AgCuCl2 (P3m1) was studied in DFT-PBE, where its V/N equals 23 Å³/atom.
RhAuPb4 (I422, No. 97) was studied in DFT-PBEsol, where its V/N equals 23 Å³/atom.
Within WC, ordered Sn0.5Ge2.5N4 (F-43m, No. 216) is found to have a hole conductivity effective mass (directional harmonic mean) of 0.955 m_e.
Within DFT (LDA), ordered Al2Se1.5Te1.5 (P2/m, No. 10) (+0.75% biaxial strain in the (001) plane) is found to have a density of states within about 0.2 eV of the Fermi energy of 0.163 states/eV per atom.
Within DFT-PBE, VTaO4 (Cmmm, No. 65) is found to have a density of states within about 0.2 eV of the Fermi energy of 0.515 states/eV per atom, a spin polarisation of the electronic states near the Fermi level of 94.56 %, a highest spin magnetic moment among all atomic sites of 1.755 μB and an E − E(Cmc21) of -146.8 meV/atom.
NaZnCO3F (P-6m2) was studied in DFT-r2SCAN (remark: doubtful), where its hole conductivity effective mass (directional harmonic mean) equals 2.487 m_e.
LiBiTi2O6 (R3, No. 146) was studied in DFT-r2SCAN (remark: doubtful: it includes the strain energy of another functional's geometry), where its formation energy equals -2.7 eV per atom.
Within DFT-PBEsol, CsFe2SiAs (I4mm, No. 107) (spins alternating (001) planes) is found to have a lattice parameter a of 3.670 Å, a mass per unit volume of 5.531 g/cm^3 and a nearest-neighbor distance averaged over all atoms of 2.552 Å.
Ba2SrTi3O9 (Pmm2, No. 25) was studied in SevenNet-l3i5+D3(BJ) (machine-learned potential), where its lowest optical-branch frequency at the BZ center (negative for an imaginary mode) equals -100.1 cm-1.
tungsten mononitride (P6_3mc, No. 186) was studied in PET-MAD-S 1.6 (machine-learned potential), where its V/N equals 10 Å³/atom. When WN (P-6m2) is measured, the volume is 10.23 Å³/atom (diffraction).
Within SevenNet-l3i5 (machine-learned potential), tantalum monoboride (Fm-3m, No. 225) (on the lattice of TaC) (remark: without LO-TO splitting) is found to have a highest phonon wavenumber at q = 0 (without LO–TO splitting) of 623 cm-1.
Within RPBE, a nanosheet of cadmium dibromide is found to have an E_vac − E_VBM of 7.3 eV.
Within DFT-r2SCAN, FeNi (Pm-3m, No. 221) is found to have a density of states within about 0.2 eV of the Fermi energy of 1.291 states/eV per atom, a spin polarisation of the electronic states near the Fermi level of -77.87 % and a highest spin magnetic moment among all atomic sites of 3.046 μB. Experimentally, FeNi (alloy, Fm-3m) has an ordered moment of 2.6 μB (for Fe, neutron diffuse scattering).
ordered Hf0.75Zr0.25N (Cmmm, No. 65) (+1.5% biaxial strain in the (001) plane) was studied in DFT-PBEsol, where its V/N equals 12 Å³/atom.
LaYPt4Ga4 (P4mm, No. 99) (at 8 GPa) was studied in DFT-PBEsol, where its volume change equals -4.973 %.
AgCu2Al (Fm-3m) was studied in DFT-PBEsol, where its bulk modulus B equals 138 GPa.
Within PBE+D3(BJ), ordered ScTe0.5Se0.5 (P3m1, No. 156) (-1.6% biaxial strain in the (0001) plane) (remark: doubtful: the average over energy may be far from the value at the Fermi level itself, and can even change the other way) is found to have a density of states within about 0.4 eV of the Fermi energy of 0.590 states/eV per atom.
Within vdW-DF-cx, ZrPtSi2 (Pmn21) (+2.4% biaxial strain in the (010) plane, other dimensions held) is found to have a calculated E_gap of 0.0 eV.
Within HSE06@PBE, Al3As2Sb (P3m1) (+1.5% uniaxial strain along [0001], other dimensions held) is found to have a calculated lowest direct band-gap energy E_dir of 1.268 eV.
B1 silver monochloride (+0.75% uniaxial strain along [110]) was studied in DFT-PBEsol (remark: doubtful), where its hole conductivity effective mass (directional harmonic mean) equals 0.632 m_e.
GaAlO3 (R-3, No. 148) (+0.8% biaxial strain in the (0001) plane) was studied in DFT-PBE, where its perpendicular strain ε⊥ along the (0001) normal equals -0.460 %.
Within DFT-PBE, In2GaAs3 (P6_3mc, No. 186) (-1% biaxial strain in the (0001) plane) is found to have a V/N of 27 Å³/atom.
Within DFT-PBE, Ga3AlAsSb3 (P3m1) is found to have a V/N of 29 Å³/atom.
body-centered cubic molybdenum was studied in DFT-PBEsol, where its V/N equals 15 Å³/atom. In experiments on it, the volume is 15.57 Å³/atom (diffraction).